compound	symmetry	system	experiment	method	remark	ΔEf [eV/atom]
Pd6AlSb	Amm2, No. 38	-	-	r2SCAN+SOC	doubtful: it includes the strain energy of another functional's geometry	-0.51
ordered Cd0.2Hg0.8Se	I-4, No. 82	-	-	DFT-LDA	doubtful: it includes the strain energy of another functional's geometry	-0.23
VCu3	Pm-3m, No. 221	-	-	RPA@PBEsol	doubtful: it includes the strain energy of another functional's geometry	0.22
manganese ditelluride (MnTe2)	C2/m, No. 12	-	MnTe2 (Pa-3): formation enthalpy -125 kJ/mol (at 298 K, from electromotive forces at 300–450 K)	BEEF-vdW	doubtful: it includes the strain energy of another functional's geometry	-0.21
La3FeAl2O9	Cmmm, No. 65	-	-	r²SCAN	-	-3.36
ordered Al0.25Ga0.75P	P3m1, No. 156	-	-	GGA-PBEsol	-	-0.44
Cs3In3As2	R-3m, No. 166	-	-	GGA-PBEsol	-	-0.14
MgMn2O4	R3m	-	-	GGA-PBEsol	not the ground state	-2.02
MoAg7	I4/mmm, No. 139	-	-	r²SCAN	not the ground state	0.34
Ba3Ag3AlCd2Ge6	F222, No. 22	-	-	SCAN+rVV10	doubtful: it includes the strain energy of another functional's geometry	-0.44
Ag2HgSiSe2Te2	Cm, No. 8	50% unlike-species pairs, Cm ordering	-	GGA-PBEsol	-	-0.14
Pb2HfTiO6	P4/mmm, No. 123	-	-	rSCAN	doubtful: it includes the strain energy of another functional's geometry	-2.71
TaNb2WCo8	P3m1	-	-	AM05	doubtful: it includes the strain energy of another functional's geometry	-0.16
PtCu3Al4	P4/mmm	-	-	MACE-MPA-0 (machine-learned potential)	-	-0.37
Zr2MoGe2	P4/mbm, No. 127	-	-	r²SCAN	-	-0.75
GeO2	I41/amd	-	GeO2 (phase not stated): formation enthalpy -580 kJ/mol (298 K)	GGA-PBEsol	doubtful: two programs disagree under PBEsol	-1.67